SevenNet-l3i5 (machine-learned potential) run on AgCo5Al6 (space group Cmmm) finished: bulk elastic modulus = 164 GPa
DFT-r2SCAN run on NbV4Rh (space group F-43m) finished: average volume per atom = 14.2 Å³ per atom
DFT-PBEsol run on Au5Ag4Sb (space group P3m1), external pressure of 16 GPa finished: DOS within ~0.2 eV of E_F = 0.262 states/eV per atom
PET-OMat-S (machine-learned potential) run on YRu4Pb6 (space group I-42m) finished: c44 = 49.05 GPa, Voigt-Reuss-Hill Poisson ratio ν_VRH = 0.308, longitudinal acoustic velocity (polycrystalline average) = 3.772 km/s, transverse acoustic velocity v_T in polycrystalline form = 1.988 km/s, θ_D from elastic constants = 231.8 K
WC run on Li3NbO4 (space group I-42m) finished: effective mass of electrons = 2.43 mₑ
DFT-r2SCAN run on MoReTe4 (space group P-6m2) finished: DOS within ~0.2 eV of E_F = 0.568 states/eV per atom
PET-OMat-S (machine-learned potential) run on V2FeNi3 (space group P4/mmm) finished: ΔH_f = -0.13 eV per atom
MN15-L run on Si9C7 (space group P3m1), external pressure of 4 GPa finished: DOS within ~0.4 eV of E_F = 0.166 states/eV per atom
PET-OMat-S (machine-learned potential) run on VMnFe4 (space group F-43m) finished: G_VRH = 80.19 GPa, isotropic Young's modulus in the Voigt–Reuss–Hill (VRH) scheme = 200.3 GPa, c11 = 214.3 GPa, c12 = 92.21 GPa, c44 = 96.27 GPa, Voigt-Reuss-Hill Poisson ratio ν_VRH = 0.249
r2SCAN+rVV10 run on VOCl2 (space group C2/m), in the unit cell of NbOCl2 finished: total magnetic moment per atom = 0.25 μB per atom
DFT-r2SCAN run on FeSi-type RhSn, external pressure of 4.5 GPa finished: average volume per atom = 16.7 Å³ per atom; vs lab value: RhSn (P213) at ambient pressure: volume 16.92 Å³/atom (diffraction)
r2SCAN0 run on ordered Ba2HgAs0.5P1.5 (space group P1), P1 chemical order, 44% hetero-pairs finished: calculated energy gap = 1.62 eV